Simulation summary

With DFT-PBEsol, we obtain for In2BP2As [P3m1] a C33 of 180.4 GPa, a C44 of 28.81 GPa, a Poisson's ratio (Voigt–Reuss–Hill average) of 0.348 and an empirical Vickers hardness estimate of 3.679 GPa.
With revPBE, we obtain for SnCO4 [I-4] a C33 of 48.18 GPa, a C44 of 26.23 GPa, a Poisson's ratio (Voigt–Reuss–Hill average) of 0.302, a longitudinal sound velocity vl (polycrystalline) of 4.134 km/s, a transverse acoustic velocity vT in polycrystalline form of 2.202 km/s and an elastic-constant Debye temperature TD of 308.1 K.
With DFT-PBEsol, we obtain for CsRbClI [P4mm] a C33 of 13.08 GPa, a C44 of 2.48 GPa, a Poisson's ratio (Voigt–Reuss–Hill average) of 0.298, a longitudinal sound velocity vl (polycrystalline) of 2.209 km/s, a transverse acoustic velocity vT in polycrystalline form of 1.184 km/s and an elastic-constant Debye temperature TD of 109.2 K.
Calculations on intermetallic Li3Ag [P63/mmc] with DFT-PBEsol yield a C33 of 58.19 GPa, a C44 of 13.46 GPa, a Poisson's ratio (Voigt–Reuss–Hill average) of 0.278, a longitudinal sound velocity vl (polycrystalline) of 3.755 km/s, a transverse acoustic velocity vT in polycrystalline form of 2.082 km/s and an elastic-constant Debye temperature TD of 272.1 K.
With DFT-PBE, we obtain for the cadmium mercury sulfide CdHgS2 [P3m1] a C33 of 83.80 GPa and a C44 of 13.87 GPa.
With DFT-PBEsol, we obtain for yttrium monoaluminate [R32] a C33 of 229.3 GPa, a C44 of 75.28 GPa, a Poisson's ratio (Voigt–Reuss–Hill average) of 0.313, a longitudinal sound velocity vl (polycrystalline) of 7.707 km/s, a transverse acoustic velocity vT in polycrystalline form of 4.024 km/s and an elastic-constant Debye temperature TD of 597.0 K. In experiments on YAlO3 (perovskite structure, Pnma), the longitudinal speed of sound is 8.12 km/s (polycrystal) and the transverse speed of sound is 4.57 km/s (polycrystal).
Calculations on hexagonal La2O3 [P-3m1] with DFT-r2SCAN yield a C33 of 135.2 GPa, a C44 of 62.08 GPa, a Poisson's ratio (Voigt–Reuss–Hill average) of 0.355, a longitudinal sound velocity vl (polycrystalline) of 5.157 km/s, a transverse acoustic velocity vT in polycrystalline form of 2.447 km/s and an elastic-constant Debye temperature TD of 322.8 K. In experiments on it, the Debye temperature is 433 K.
Calculations on the strontium selenide SrSe2 [I4/mcm] with WC yield a C33 of 74.81 GPa, a C44 of 25.87 GPa, a Poisson's ratio (Voigt–Reuss–Hill average) of 0.269, a longitudinal sound velocity vl (polycrystalline) of 4.046 km/s, a transverse acoustic velocity vT in polycrystalline form of 2.275 km/s and an elastic-constant Debye temperature TD of 251.0 K.
Calculations on ReSSe [P-6m2] with PBE+D3(BJ) yield a C33 of 72.86 GPa and a C44 of 25.91 GPa.
Calculations on TlSbO3 [R-3] with DFT-PBE yield a C33 of 2.40 GPa, a C44 of 1.83 GPa and a Poisson's ratio (Voigt–Reuss–Hill average) of 0.263.
With DFT-PBEsol, we obtain for CdSiMoO6 [P312] a C33 of 149.6 GPa, a C44 of 38.83 GPa, a Poisson's ratio (Voigt–Reuss–Hill average) of 0.330, a longitudinal sound velocity vl (polycrystalline) of 6.229 km/s, a transverse acoustic velocity vT in polycrystalline form of 3.135 km/s and an elastic-constant Debye temperature TD of 467.6 K.
With DFT-PBE, we obtain for hexagonal cadmium(II) selenide a C33 of 74.96 GPa, a C44 of 12.86 GPa, a Poisson's ratio (Voigt–Reuss–Hill average) of 0.352, a longitudinal sound velocity vl (polycrystalline) of 3.486 km/s, a transverse acoustic velocity vT in polycrystalline form of 1.666 km/s and an elastic-constant Debye temperature TD of 180.3 K. Experimentally, it has a C33 of 84.3 GPa, a C44 of 13.4 GPa (hexagonal, single crystal, 298 K), a Poisson's ratio of 0.37, a longitudinal speed of sound of 3.86 km/s (300 K), a transverse speed of sound of 1.54 km/s (single crystal, 300 K, piezoelectrically active shear mode) and a Debye temperature of 181 K.
Calculations on the magnesium zirconium titanium oxide Mg2ZrTiO6 [P4/mmm] with AM05 yield a C33 of 341.1 GPa and a C44 of 54.76 GPa.
With DFT-PBE, we obtain for the lanthanum molybdenum germanide LaMoGe3 [P63/mmc] a C33 of 182.3 GPa, a C44 of 65.68 GPa, a Poisson's ratio (Voigt–Reuss–Hill average) of 0.242, a longitudinal sound velocity vl (polycrystalline) of 5.077 km/s, a transverse acoustic velocity vT in polycrystalline form of 2.963 km/s and an elastic-constant Debye temperature TD of 357.9 K.
With DFT-PBEsol, we obtain for the cadmium zinc selenide Cd2ZnSe3 [P3m1] a C33 of 95.97 GPa, a C44 of 15.79 GPa, a Poisson's ratio (Voigt–Reuss–Hill average) of 0.352, a longitudinal sound velocity vl (polycrystalline) of 3.779 km/s, a transverse acoustic velocity vT in polycrystalline form of 1.805 km/s and an elastic-constant Debye temperature TD of 203.4 K.
Calculations on rhombohedral lanthanum oxide fluoride [R-3m] with DFT-PBE yield a C33 of 156.3 GPa, a C44 of 53.58 GPa, a Poisson's ratio (Voigt–Reuss–Hill average) of 0.299, a longitudinal sound velocity vl (polycrystalline) of 5.378 km/s, a transverse acoustic velocity vT in polycrystalline form of 2.878 km/s and an elastic-constant Debye temperature TD of 378.6 K.